Simulation summary

MACE-MPA-0 (machine-learned potential) predicts that CoPd3SiGe3 (Pm) has a volume of 15.2 Å³ per atom.

optB88-vdW predicts that LiLa2TaO6 (#14) (remark: doubtful: it includes the strain energy of another functional's geometry) has an energy of formation of -3.57 eV per atom.

PBEsol gives NiAl2 (#164) a resistivity times mean free path, ρλ (along c) of 8.862 10⁻¹⁶ Ω m².

PBE predicts that AgCo2Ni (#99) has a net moment of 0.96 μB per atom.

PBEsol gives Ga4NPAs2 (#38) (Imm2 site ordering, fraction of unlike pairs = 50%) a density of 5.204 g/cm³, a mean distance to the nearest neighbour of 2.194 Å, a lattice constant a of 3.764 Å, a lattice constant b of 7.539 Å and a lattice constant c of 10.65 Å.

PBE predicts that WMoN2 (Pmc21) (+3% biaxial strain in the (100) plane, other dimensions held) has a computed band gap of 0.00 eV.

HSE06@PBE gives CsRbPb2Sn2O7 (#143) (+3% strain applied along the [1-100] axis) (remark: doubtful: the cells may differ in a second way, such as a distortion that only some of them made, so their differences needn't come from the stated change) a computed smallest direct gap of 3.847 eV.

PBEsol gives Ag2GeO2 (C2/c) (+3% uniaxial strain along [001]) a volume of 15.3 Å³ per atom.

PBE predicts that MgZn3O4 (#156) has a computed band gap of 1.24 eV. Experimentally, Mg0.25Zn0.75O (alloy, wurtzite, P63mc) has a band gap of 3.8 eV (film, 300 K, optical absorption).

SevenNet-l3i5 (machine-learned potential) predicts that Pb3HfTi2S9 (#65) (remark: without LO-TO splitting) has a top optical phonon of 459 cm⁻¹.

PBE gives Ag3Pt3Si2 (#47) a computed band gap of 0.00 eV.

PBE+U gives Cr2TaNbO8 (Amm2) a lattice constant a of 6.207 Å, a lattice constant b of 6.547 Å and a lattice constant c of 6.699 Å.